Cu2SiS2Te (Imm2)
functional: DFT (r2SCAN)
energy of formation: -0.40 eV/atom

Heusler Co2FeSi, +2.25% biaxial strain in (001), no Poisson relaxation
functional: hybrid DFT (HSE06)
remark: without LO-TO splitting
top optical phonon: 298 cm-1

CdZn3S3Se (R3m, rhombohedral)
functional: hybrid DFT (HSE06)
calculated smallest direct gap: 2.344 eV

Ga6Se5S (P3m1, trigonal), +0.8% [1-100] uniaxial strain
functional: rVV10
remark: without LO-TO splitting
top optical phonon: 302 cm-1

Na3Hg2In3Te8 (P-4)
functional: hybrid DFT (HSE06)
remark: without LO-TO splitting
top optical phonon: 178 cm-1

Ca2LaS3 (P-3m1, trigonal)
functional: MS-B86bl
calculated band gap: 0.00 eV

RbK2ReO4 (I-4, tetragonal), +1.6% biaxial strain in (001), no Poisson relaxation
functional: DFT (r2SCAN)
lowest optical phonon at the zone centre (negative if imaginary): 79.01 cm⁻¹

TlCu2InCl6 (R-3, rhombohedral), P = 1 GPa
functional: SCAN0
calculated band gap: 4.00 eV

Bi3InS6 (R3m)
functional: DFT (LDA)
calculated smallest direct gap: 0.469 eV

RbLiO (P4/nmm, tetragonal)
functional: DFT-PBEsol
remark: doubtful
hole mass (harmonic mean over directions): 1.076 m_e

CaCo2P2 (I4/mmm)
functional: BEEF-vdW
density of states within about 0.2 eV of the Fermi level: 0.528 states/eV per atom
spin polarisation near the Fermi level: 25.45 %
largest spin moment on one atom: 0.607 μB
experiment: ordered moment 0.32 μB (for Co, by neutron diffraction, on a powder)

TiIrCu4 (F-43m, cubic)
functional: WC
calculated band gap: 0.00 eV